r²SCAN+rVV10 gives AlVP4O14 (P-1) a decomposition energy (negative if stable) of 26 meV/atom.
r²SCAN+rVV10 gives PtSrBa (R3m) a magnetization M of 0.0 μ_B/atom.
r²SCAN+rVV10 gives a BiAu3Pt2Pd4(1 1 8) slab (I4/mmm) a surface formation energy of 1.5 J m-2.
r²SCAN+U predicts that NiBaO2 (P3121) has a D_calc of 5.69 g/cm^3 and a decomposition energy (negative if stable) of 52 meV/atom.
a learned potential (on structures that it relaxed and DFT didn't) gives AlLaSrGeO6 (P4mm) (ion: H, by: interstitial, directions: 1) a ML-potential diffusion barrier for interstitial hydrogen along the most favourable path of 0.38 eV.
r²SCAN+rVV10 gives the (100) surface of Lu2Sc2C3 (I213) a semilocal IP of 3.28 eV and a semilocal electron affinity χ = E_vac − E_C of 2.63 eV.
DFT-r2SCAN predicts that Tl2GeO3 (P212121) has a D_calc of 7.56 g/cm^3, a decomposition energy (negative if stable) of 64 meV/atom and an energy of cohesion of 4.04 eV atom⁻¹.
DFT-r2SCAN gives AlHo2Ge2 (Immm) (remark: 4f levels left out) a theoretical band gap of 0.0 eV.
DFT-r2SCAN predicts that Ti2HfN3 (Immm) has a D_calc of 8.51 g/cm^3, a decomposition energy (negative if stable) of 32 meV/atom, an energy of cohesion of 6.92 eV atom⁻¹ and a density of states at the Fermi level of 0.40 per eV per atom.
r²SCAN+U predicts that manganese aluminate spinel has a magnetization M of 0.0 μ_B/atom.
r²SCAN+rVV10 predicts that a Mo2WTa2O14(0 1 0) slab (Pmn21) has a semilocal electron affinity χ = E_vac − E_C of 6.12 eV and a semilocal IP of 8.03 eV.
r²SCAN+rVV10 gives Be3ZnCd4S8 (C2) a shear modulus G of 31 GPa and a Young's modulus E of 83 GPa.
r²SCAN+rVV10 predicts that Pb2RaTeSe2 (Cmcm) has a magnetization M of 0.0 μ_B/atom.
DFT-r2SCAN predicts that Hf26N35 (C2/m) has a D_calc of 10.54 g/cm^3, a decomposition energy (negative if stable) of 56 meV/atom, an energy of cohesion of 7.27 eV atom⁻¹ and a density of states at the Fermi level of 0.19 per eV per atom.
DFT-r2SCAN predicts that SnPdLu (F-43m) has a D_calc of 9.60 g/cm^3, a decomposition energy (negative if stable) of 31 meV/atom, an energy of cohesion of 4.79 eV atom⁻¹ and a density of states at the Fermi level of 0.86 per eV per atom.
DFT-PBEsol predicts that Ni20Mo3B6 (Fm-3m) has a theoretical band gap of 0.0 eV.
DFT-r2SCAN gives LaCu2In (Fm-3m) a magnetization M of 0.0 μ_B/atom.
DFT-r2SCAN predicts that Zr9Hf4N14 (P-3m1) has a D_calc of 8.82 g/cm^3, a decomposition energy (negative if stable) of 61 meV/atom, an energy of cohesion of 7.20 eV atom⁻¹ and a density of states at the Fermi level of 0.21 per eV per atom.
BEEF-vdW, on RPBE's structures gives a PdNi2Ta(0 0 1) slab (Pmmn) a ΔE_ads of O* (DFT, BEEF-vdW) of -1.93 eV, a ΔE_ads of C* (DFT, BEEF-vdW) of 1.86 eV and a ΔE_C* − ΔE_O* from BEEF-vdW of 3.78 eV.
DFT-HSE06 predicts that Th2N2Te (P-3m1) has a V/N of 22 Å³ per atom. In the lab, Th2N2Te (I4/mmm) shows a volume of 21.81 Å³/atom (diffraction).
r²SCANh predicts that PtTe15O48 (R-3) has a V/N of 11 Å³ per atom.
r²SCAN+rVV10 gives PbCdS2 (Fd-3m) a donor level depth E_C − E_D (hydrogenic model) of 1.3 meV, an effective donor Bohr radius a_D of 94.3 Å and an ε_static (point-charge screening) of 57.0.
DFT-r2SCAN gives Ca4SnAs4 (P212121) a magnetization M of 0.0 μ_B/atom.
DFT-HSE06 gives B2AsP (P-4m2) a theoretical direct gap E_g^dir of 2.00 eV.
r²SCAN+rVV10 gives a ZrSeS(0001) slab (P-31m) a valence band maximum below the vacuum level of 6.3 eV.
DFT-r2SCAN predicts that Sc2Os (Pnma) has a V/N of 20 Å³ per atom.
r²SCAN+U+rVV10 gives CsGd3Cu2O6 (R-3m) a D_calc of 6.79 g/cm^3 and a decomposition energy (negative if stable) of 61 meV/atom.
DFT-r2SCAN gives NbZr2ScC2N2 (R-3m) a D_calc of 6.48 g/cm^3, a decomposition energy (negative if stable) of -10 meV/atom, an energy of cohesion of 7.32 eV atom⁻¹ and a density of states at the Fermi level of 0.21 per eV per atom.
DFT-r2SCAN gives a Pt5Ba(11-20) slab (P6/mmm) a surface formation energy of 1.5 J m-2.
DFT-HSE06 gives MgHf2O5 (Cmcm) a theoretical direct gap E_g^dir of 6.44 eV, a D_calc of 7.22 g/cm^3 and a decomposition energy (negative if stable) of 25 meV/atom.
r²SCAN+rVV10 predicts that Zr6LiBCl12 (R-3) has a D_calc of 3.74 g/cm^3, a decomposition energy (negative if stable) of 14 meV/atom and an energy of cohesion of 4.97 eV atom⁻¹.
r²SCAN+rVV10 predicts that PdSiB2O6 (I-42d) has a formation energy from the elements of -2.3 eV atom⁻¹.